First-principles data

Task: estimate the DFT-PBE result for the strontium lead hafnium oxide SrPbHf2O6 (#123) (remark: doubtful: it includes the strain energy of another functional's geometry).
Answer: ΔHf -2.86 eV/atom

Task: estimate the DFT-PBEsol result for the niobium phosphide NbP (#187) (-2.25% biaxial strain in (10-10), no Poisson relaxation).
Answer: N(E) within ~0.2 eV of EF 0.296 states/eV per atom, mean Fermi speed 3.351 10⁵ m/s, strain energy 27.29 meV/atom and average in-plane normal stress (+ tensile, − compressive) -12.51 GPa

Q: What does PET-OMat-S (machine-learned potential) give for hexagonal-diamond Ge (P63/mmc) (+3.6% biaxial strain in the (10-10) plane)?
A: The V/N is 25.4 Å^3/atom.
When unstrained Ge (Fd-3m) is measured, the volume is 22.63 Å³/atom (diffraction).

Q: What does WC give for the Nb-Mo compound NbMo2 (#164) (+3.6% biaxial strain in (0001), no Poisson relaxation)?
A: The N(E) within ~0.2 eV of EF is 0.585 states/eV per atom and the mean Fermi speed is 6.870 10⁵ m/s.